According to MACE-MPA-0 (machine-learned potential), SnCu₅O₆ (space group P3m1, No. 156) has a mean atomic volume of 13.1 Å^3/atom.
According to PET-OMat-S (machine-learned potential), TiNbAl6 (space group Cmmm) (-0.5% uniaxial strain along [100]) has a mean atomic volume of 15.9 Å^3/atom.
At the EAM (force field) level, AgNi (space group P4/mmm, No. 123) (+2.4% uniaxial strain parallel to [001]) shows a mean atomic volume of 14.6 Å^3/atom.
According to DFT (PBEsol), PtVGeSi (space group Pm, No. 6) (+3% equibiaxial strain in (001)) has a mean atomic volume of 15.4 Å^3/atom.
According to DFT (r2SCAN), matlockite-type BaFCl (space group P4/nmm, No. 129) has a mean atomic volume of 23.3 Å^3/atom. Experiment gives BaFCl (P4/nmm) a volume of 23.56 Å³/atom (diffraction).
At the r2SCAN+rVV10 level, Na₂PtH₄ (space group I4/mmm, No. 139) shows a mean atomic volume of 12.4 Å^3/atom. As measured, it has a volume of 13.49 Å³/atom (diffraction).
At the SevenNet-0 (machine-learned potential) level, SrAl₂SnO₆ (space group R32, No. 155) shows a mean atomic volume of 10.7 Å^3/atom.
According to SevenNet-0 (machine-learned potential), Pb2TiZrO6 (space group P4/mmm) has a mean atomic volume of 13.7 Å^3/atom.